Benchmark for C11H19N3O3 (P1)

### Volume
| source | value | notes |
|---|---|---|
| r2SCAN+rVV10 | 8.23 Å³/atom | calculated |
| experiment | 8.81 Å³/atom | 160 K, diffraction |